TPSS run on ordered Sn0.3Ge0.6Si0.1 (space group R3m), -1% biaxial strain in the (0001) plane finished: density of states within about 0.2 eV of the Fermi level = 0.044 states/eV per atom
DFT (PBEsol) run on Sn5SiGe6 (space group P3m1), +3% biaxial strain in the (11-20) plane finished: strain normal to the (11-20) plane = -1.809 %
vdW-DF-C09 run on K2AgF4 (potassium tetrafluoroargentate(II)) (space group I4/mmm) finished: density of states within about 0.2 eV of the Fermi level = 0.397 states/eV per atom
DFT (PBE) run on cubic BaMoO3, at 2 GPa finished: density of states within about 0.2 eV of the Fermi level = 0.396 states/eV per atom
DFT (PBE) run on Ag5CuSn2 intermetallic (space group Pmm2), +2.4% uniaxial strain along [100], other dimensions held finished: calculated band gap = 0.00 eV
DFT (PBEsol) run on rutile germania, -1.2% biaxial strain in the (001) plane finished: static dielectric constant = 13.3; vs experiment: unstrained GeO2 (P42/mnm): static permittivity 14.5 (single crystal, in the basal plane, infrared reflectance)
DFT (PBEsol) run on scandium indium oxide (ScInO3) (space group P63/mmc), at 4.5 GPa finished: lattice constant a = 3.457 Å, lattice constant c = 12.06 Å, density = 5.529 g/cm³, mean distance to the nearest neighbour = 2.085 Å, shortest distance from O to its first shell of neighbours = 1.996 Å, longest distance from O to its first shell of neighbours = 2.186 Å
r2SCAN meta-GGA run on O3-NaCoO2 (space group R-3m) finished: volume = 9.3 Å³ per atom
DFT (PBE) run on B1 cesium fluoride finished: volume = 28.5 Å³ per atom; vs experiment: volume 27.11 Å³/atom (diffraction)
r2SCAN meta-GGA run on lanthanum cobalt zirconium oxide (La3Co5ZrO14) (space group P1) finished: largest spin moment on one atom = 2.940 μB
PET-OMat-S (machine-learned potential) run on ordered In0.2Ga0.8P0.4Sb0.6 (space group R3m) finished: bulk modulus = 51 GPa
DFT-LDA run on ordered Si0.5Sn0.5 (space group Cm) finished: volume = 26.3 Å³ per atom